| compound | space group | system | method | remark | result | experimental value |
|---|---|---|---|---|---|---|
| Ca₂MnSbO₆ | C2/m | - | HSE06 | not the ground state | unit cell dimension a 9.678 Å; unit-cell parameter b 5.388 Å; unit cell dimension c 5.367 Å; calculated density 4.959 g/cm3; average nearest-neighbour interatomic distance 1.996 Å; interaxial angle β in the conventional cell 122.4 ° | - |
| Ag₃PS₄ | I-42m | -2% biaxial strain in the (001) plane | HSE06 | - | unit cell dimension a 5.577 Å; unit cell dimension c 11.17 Å; calculated density 4.615 g/cm3; average nearest-neighbour interatomic distance 2.241 Å; minimum distance from P to its nearest neighbors 2.047 Å; maximum first-shell P–neighbour separation r_max 2.047 Å | - |
| Ru₃OsTe₄Se₄ | C2/m | +0.75% uniaxial strain along [100] | r2SCAN | - | unit cell dimension a 10.40 Å; unit-cell parameter b 7.839 Å; unit cell dimension c 7.892 Å; calculated density 8.652 g/cm3; average nearest-neighbour interatomic distance 2.541 Å; minimum distance from Os to its nearest neighbors 2.503 Å | - |
| HfCoGe | Pnma | +1.5% uniaxial strain along [010] | r2SCAN | - | unit cell dimension a 6.425 Å; unit-cell parameter b 3.946 Å; unit cell dimension c 7.080 Å; calculated density 11.47 g/cm3; average nearest-neighbour interatomic distance 2.499 Å; minimum distance from Hf to its nearest neighbors 2.725 Å | - |
| Al8C2S7O | Cm | -0.75% biaxial strain in the (010) plane | HSE06 | - | unit cell dimension a 9.896 Å; unit-cell parameter b 6.698 Å; unit cell dimension c 10.01 Å; calculated density 2.412 g/cm3; average nearest-neighbour interatomic distance 2.053 Å; minimum distance from S to its nearest neighbors 2.214 Å | - |
| La₃Ni₂S₆ | I4/mmm | +1.2% biaxial strain in the (001) plane | r2SCAN | - | unit cell dimension a 4.694 Å; unit cell dimension c 22.29 Å; calculated density 4.911 g/cm3; average nearest-neighbour interatomic distance 2.587 Å; minimum distance from Ni to its nearest neighbors 2.375 Å; maximum first-shell Ni–neighbour separation r_max 2.375 Å | - |
| NiAuIn | Imma | - | r2SCAN | - | unit cell dimension a 5.541 Å; unit-cell parameter b 6.645 Å; unit cell dimension c 5.980 Å; calculated density 11.18 g/cm3; average nearest-neighbour interatomic distance 2.629 Å | - |
| MnCo₂InN | P4/mmm | - | PBEsol | - | unit cell dimension a 3.826 Å; calculated density 9.162 g/cm3 | - |
| Mg₄LaZn | Pmma | - | PBEsol | - | unit cell dimension a 8.357 Å; unit-cell parameter b 4.408 Å; unit cell dimension c 7.702 Å; calculated density 3.529 g/cm3; average nearest-neighbour interatomic distance 2.838 Å | - |
| Fe5Al6 | Immm | - | PBEsol | - | unit cell dimension a 3.991 Å; unit-cell parameter b 5.900 Å; unit cell dimension c 11.83 Å; calculated density 5.259 g/cm3; average nearest-neighbour interatomic distance 2.435 Å; minimum distance from Al to its nearest neighbors 2.422 Å | - |
| Co₃CuAl₂ | P3m1 | at 6 GPa | PBEsol | - | unit cell dimension a 2.573 Å; unit cell dimension c 11.78 Å; calculated density 7.235 g/cm3; average nearest-neighbour interatomic distance 2.429 Å; minimum distance from Cu to its nearest neighbors 2.493 Å; maximum first-shell Cu–neighbour separation r_max 2.573 Å | - |
| CoNi₃Ge₂ | P3m1 | - | PBEsol | - | unit cell dimension a 3.963 Å; unit cell dimension c 10.01 Å; calculated density 9.277 g/cm3; average nearest-neighbour interatomic distance 2.360 Å | - |
| C₅FeO₅ | C2/c | at 2 GPa | r2SCAN+D3(BJ) | - | unit cell dimension a 11.10 Å; unit-cell parameter b 6.398 Å; unit cell dimension c 8.706 Å; calculated density 2.223 g/cm3; average nearest-neighbour interatomic distance 1.199 Å; minimum distance from O to its nearest neighbors 1.139 Å | C5FeO5 (C2/c): a = 11.71, b = 6.8, c = 9.28 Å (X-ray diffraction, on the paper's own axes) |
| Fe₄Co₄PtNi | Amm2 | at 10 GPa | PBEsol | - | unit cell dimension a 3.484 Å; unit-cell parameter b 3.521 Å; unit cell dimension c 17.49 Å; calculated density 11.04 g/cm3; average nearest-neighbour interatomic distance 2.436 Å; minimum distance from Fe to its nearest neighbors 2.409 Å | - |
| NbWZr2S8 | P3m1 | at 1 GPa | r2SCAN+D3(BJ) | - | unit cell dimension a 3.388 Å; unit cell dimension c 24.19 Å; calculated density 4.942 g/cm3; average nearest-neighbour interatomic distance 2.500 Å; minimum distance from S to its nearest neighbors 2.457 Å; maximum first-shell S–neighbour separation r_max 2.536 Å | - |
| Os4FeGa5 | P4/mmm | - | PBEsol | - | unit cell dimension a 3.000 Å; unit cell dimension c 14.82 Å; calculated density 14.51 g/cm3; average nearest-neighbour interatomic distance 2.578 Å; minimum distance from Fe to its nearest neighbors 2.520 Å; maximum first-shell Fe–neighbour separation r_max 2.520 Å | - |
| LiNbO3-type MgTiO₃ | R3c | +2% biaxial strain in the (0001) plane | HSE06 | - | unit cell dimension a 5.161 Å; unit cell dimension c 13.53 Å; calculated density 3.837 g/cm3; average nearest-neighbour interatomic distance 1.897 Å; minimum distance from O to its nearest neighbors 1.851 Å; maximum first-shell O–neighbour separation r_max 2.162 Å | MgTiO3 (LiNbO3-type, R3c): a = 5.077, c = 13.716 Å (quenched from 21 GPa and 1600 °C, measured at ambient pressure, powder X-ray diffraction); unstrained MgTiO3 (hexagonal, R-3): density = 3.91 g/cm³ |
| Cu₂SiSe₃ | Cc | -0.8% biaxial strain in the (010) plane | r2SCAN | - | unit cell dimension a 6.624 Å; unit-cell parameter b 11.80 Å; unit cell dimension c 6.627 Å; calculated density 5.300 g/cm3; average nearest-neighbour interatomic distance 2.317 Å; minimum distance from Cu to its nearest neighbors 2.377 Å | Cu2SiSe3 (Cc): a = 6.669, b = 11.797, c = 6.633 Å (single crystal, single-crystal X-ray diffraction, on the paper's own axes); unstrained Cu2SiSe3 (β, monoclinic, Cc): density = 5.15 g/cm³ |
| Ga₃Al₂N₄P | Cm | - | PBEsol | - | unit cell dimension a 10.86 Å; unit-cell parameter b 3.285 Å; unit cell dimension c 8.041 Å; calculated density 4.698 g/cm3; average nearest-neighbour interatomic distance 1.968 Å; interaxial angle β in the conventional cell 120.3 ° | - |
| Ti₃AuIn₂ | P4/mmm | +3% biaxial strain in the (001) plane | r2SCAN | - | unit cell dimension a 3.069 Å; unit cell dimension c 11.92 Å; calculated density 8.431 g/cm3; average nearest-neighbour interatomic distance 2.917 Å; minimum distance from In to its nearest neighbors 2.997 Å; maximum first-shell In–neighbour separation r_max 3.069 Å | - |
| AlO | Imm2 | -2% biaxial strain in the (010) plane | HSE06 | - | unit cell dimension a 2.894 Å; unit-cell parameter b 8.409 Å; unit cell dimension c 4.673 Å; calculated density 2.510 g/cm3; average nearest-neighbour interatomic distance 1.794 Å; minimum distance from Al to its nearest neighbors 1.794 Å | - |
| TaTe₂ | R3m | at 6 GPa | r2SCAN+D3(BJ) | - | unit cell dimension a 3.584 Å; unit cell dimension c 19.56 Å; calculated density 9.984 g/cm3; average nearest-neighbour interatomic distance 2.752 Å; mean distance d_avg of the 3 nearest atoms from the Te site 2.753 Å | TaTe2 (monoclinic, C2/m) at ambient pressure: density = 9.4 g/cm³ (298 K) |
| Ge₃Si₃C₄ | R3m | at 1 GPa | r2SCAN+rVV10 | - | unit cell dimension a 2.906 Å; unit cell dimension c 53.06 Å; calculated density 4.496 g/cm3; average nearest-neighbour interatomic distance 1.971 Å; minimum distance from C to its nearest neighbors 1.749 Å; maximum first-shell C–neighbour separation r_max 1.975 Å | - |
| Ta2Sn2S7Se | P3m1 | - | r2SCAN+D3(BJ) | - | unit cell dimension a 3.531 Å; unit cell dimension c 23.92 Å; calculated density 5.803 g/cm3; average nearest-neighbour interatomic distance 2.524 Å; minimum distance from Ta to its nearest neighbors 2.487 Å; maximum first-shell Ta–neighbour separation r_max 2.608 Å | - |
| MoTlOCl₄ | C2 | - | r2SCAN+rVV10 | - | unit cell dimension a 11.79 Å; unit-cell parameter b 4.027 Å; unit cell dimension c 7.342 Å; calculated density 4.635 g/cm3; average nearest-neighbour interatomic distance 2.289 Å; interaxial angle β in the conventional cell 109.7 ° | - |
| GaCoF₆ | R-3 | +0.75% uniaxial strain along [0001] | r2SCAN | - | unit cell dimension a 4.904 Å; unit cell dimension c 13.32 Å; calculated density 4.356 g/cm3; average nearest-neighbour interatomic distance 1.900 Å; minimum distance from Ga to its nearest neighbors 1.899 Å; maximum first-shell Ga–neighbour separation r_max 1.899 Å | - |
| Sn₅STe₄ | Imm2 | at 6 GPa | PBEsol | - | unit cell dimension a 4.234 Å; unit-cell parameter b 29.87 Å; unit cell dimension c 4.246 Å; calculated density 7.025 g/cm3; average nearest-neighbour interatomic distance 2.908 Å; minimum distance from S to its nearest neighbors 2.734 Å | - |
| Dy₂PrFe₃Ga | Cmcm | - | PBE | - | unit cell dimension a 4.279 Å; unit-cell parameter b 10.16 Å; unit cell dimension c 12.89 Å | - |
| CdMgSe₂ | Cmc2₁ | - | PBEsol | - | unit cell dimension a 3.938 Å; unit-cell parameter b 15.98 Å; unit cell dimension c 6.435 Å; calculated density 4.832 g/cm3; average nearest-neighbour interatomic distance 2.575 Å | - |
| PICl₆ | P-42₁m | at 2 GPa | HSE06+D3 | - | unit cell dimension a 9.002 Å; unit cell dimension c 5.490 Å; calculated density 2.766 g/cm3; average nearest-neighbour interatomic distance 2.154 Å; minimum distance from I to its nearest neighbors 2.520 Å; maximum first-shell I–neighbour separation r_max 2.520 Å | PICl6 (tetragonal, P-421m) at ambient pressure: a = 9.26, c = 5.68 Å (single crystal, X-ray diffraction), density = 2.53 g/cm³ (single crystal, X-ray density from lattice constants, X-ray diffraction) |
| tetragonal YNbO₄ | I4₁/a | at 8 GPa | r2SCAN | - | unit cell dimension a 5.126 Å; unit cell dimension c 10.72 Å; calculated density 5.796 g/cm3; average nearest-neighbour interatomic distance 1.940 Å; minimum distance from Nb to its nearest neighbors 1.869 Å; maximum first-shell Nb–neighbour separation r_max 1.869 Å | YNbO4 (fergusonite, tetragonal, I41/a) at ambient pressure: density = 5.7 g/cm³ (natural mineral); YNbO4 (scheelite, I41/a) at ambient pressure: a = 5.16, c = 10.91 Å |
| CoCu₃C₆N₆ | P-31m | - | r2SCAN | doubtful: two programs disagree under PBEsol | unit cell dimension a 6.457 Å; unit cell dimension c 7.038 Å; mean distance d_avg of the 2 nearest atoms from the Cu site 1.800 Å | a = 6.909, c = 6.708 Å (trigonal Ag3[Co(CN)6] type, 300 K, synchrotron powder XRD) |